Computed values

orthorhombic ordered CsCl$_{0.6}$Br$_{0.4}$ (space group Cmmm, no. 65), +1% [010] uniaxial strain / vdW-DF-cx / volume 36 Å³ per atom
rhombohedral CuZrO$_3$ (copper zirconate) (space group R3, no. 146) / GGA-PBEsol (remark: not the ground state) / magnetic moment 0.0 μB per atom
B2 nickel monoaluminide / optB88-vdW / volume 12 Å³ per atom; vs experiment: volume = 11.96 Å³/atom (diffraction)
trigonal NaPSeTe (space group P3m1, no. 156) / PET-OMAD-S+D3(BJ) (machine-learned potential) / volume 29 Å³ per atom
hexagonal CoNi$_2$Cu (space group P-6m2, no. 187) / PET-OMat-S (machine-learned potential) / lowest optical phonon at the zone centre (negative if imaginary) 87.27 cm⁻¹
tetragonal ordered Al$_{0.75}$In$_{0.25}$N (space group I4/mmm, no. 139), -1.2% [001] uniaxial strain / LDA (remark: doubtful) / hole mass (harmonic mean over directions) 0.468 m_e
monoclinic Si$_3$C$_5$ (space group Cm, no. 8) / HSE06@PBE (remark: doubtful: the step to a band edge, which was taken from another method's bands, may not hold here) / calculated band gap 1.0 eV
cubic hafnium(IV) oxide / GGA-PBEsol (remark: doubtful: it includes the strain energy of another functional's geometry) / energy relative to the Pca21 structure 49.67 meV/atom
orthorhombic ordered Ta$_{0.5}$Nb$_{0.5}$P (space group Imm2, no. 44), under biaxial strain of +2% in the (001) plane / GGA-PBEsol / longest distance from P to its first shell of neighbours 2.554 Å / strain normal to the (001) plane -1.751 %
B1 scandium monoantimonide / LDA / elastic constant C44 24.05 GPa
fcc nickel / GGA-PBEsol / density of states within about 0.2 eV of the Fermi level 1.627 states/eV per atom / mean Fermi velocity 2.962 10⁵ m/s / spin polarisation near the Fermi level -79.63 % / shear modulus (Hill average) 109.8 GPa / Young's modulus (Hill average) 283.3 GPa / elastic constant C44 151.1 GPa; vs experiment: shear modulus = 76 GPa (fcc), Young's modulus = 210 GPa (298 K), C44 = 124 GPa (cubic, single crystal, 298 K, adiabatic)
trigonal HfZrSnS$_6$ (space group P3m1, no. 156) / PBE+D3(BJ) / hole mass (harmonic mean over directions) 0.704 m_e
tetragonal GeSi$_2$ (space group I-4m2, no. 119), +1% [001] uniaxial strain / GFN1-xTB (tight binding) / hole mass (harmonic mean over directions) 0.243 m_e / energy relative to the unstrained cell 0.586 meV/atom / uniaxial stress, positive in tension 0.845 GPa
Ni2GeSi (space group Pmc21), on the lattice of Pt2GeSi / GGA-PBE / mean distance to the nearest neighbour 2.422 Å / mean distance from the Ni site to its 10 nearest neighbours 2.737 Å
tetragonal AlNbO$_4$ (aluminum orthoniobate) (space group P-42$_1$m, no. 113) / BLYP (remark: doubtful: it includes the strain energy of another functional's geometry) / formation energy -2.9 eV per atom
tetragonal FePtPd$_6$ (space group P4/mmm, no. 123) / BLYP / magnetic moment 0.6 μB per atom
orthorhombic TiTaSi$_2$ (space group Pmmm, no. 47) / SCAN / density of states within about 0.2 eV of the Fermi level 0.477 states/eV per atom / mean Fermi velocity 5.828 10⁵ m/s
orthorhombic Pb$_2$ZrNbO$_6$ (space group Pmm2, no. 25) / SevenNet-l3i5 (machine-learned potential) / volume 15 Å³ per atom
Ca3PCl3 (space group Pm-3m), +3.6% shear strain between [110] and [001] / revTPSS / energy relative to the unstrained cell 2.256 meV/atom / shear stress 0.767 GPa
hexagonal K$_6$ZnS$_4$ (space group P6$_3$mc, no. 186) / HSE06@PBE / calculated smallest direct gap 2.976 eV
beta-salt of tartar, +1% [010] uniaxial strain / GGA-PBE / electron effective mass 0.60 electron masses
wurtzite InAs (space group P63mc) / vdW-DF-C09 / volume 29 Å³ per atom; vs experiment: InAs (F-43m): volume = 27.79 Å³/atom (diffraction)
trigonal CaMg$_2$Sb$_2$ (space group P-3m1, no. 164) / r²SCAN / calculated band gap 1.2 eV
tetragonal V$_2$Se$_5$ (space group I4/mmm, no. 139), P = 4 GPa / GGA-PBE / volume 32 Å³ per atom
orthorhombic Fe$_3$Ni$_5$ (space group Pmm2, no. 25), under biaxial strain of +1% in the (001) plane / GGA-PBE / density of states within about 0.2 eV of the Fermi level 1.023 states/eV per atom / spin polarisation near the Fermi level -66.04 % / largest spin moment on one atom 2.689 μB / energy relative to the unstrained cell 2.281 meV/atom / mean in-plane stress, positive in tension 3.294 GPa
monoclinic Pt$_3$Zn$_3$Ge$_2$ (space group Pm, no. 6), under biaxial strain of -2.4% in the (001) plane / GGA-PBEsol / calculated band gap 0.0 eV
rhombohedral LaYAlScO$_6$ (space group R3, no. 146) / PW91 / lowest optical phonon at the zone centre (negative if imaginary) 119.5 cm⁻¹
ordered W$_{0.5}$Mo$_{0.5}$S$_2$, ultrathin sheet, strained +1.5% along both in-plane axes / GGA-PBEsol / electron affinity 4.3 eV
orthorhombic Y$_3$TaO$_7$ (space group Cmmm, no. 65), fixed La$_3$TaO$_7$ cell / GGA-PBE / calculated smallest direct gap 3.449 eV
In2Al5As7 (space group I-4m2), +1.5% biaxial strain in the (110) plane / GGA-PBEsol / calculated smallest direct gap 0.867 eV
tetragonal ordered SnS$_{0.2}$Se$_{0.2}$Te$_{0.6}$ (space group I4mm, no. 107) / HSE / calculated band gap 0.2 eV
orthorhombic ScPb$_2$NbO$_6$ (space group Amm2, no. 38) / GGA-PBE / volume 14 Å³ per atom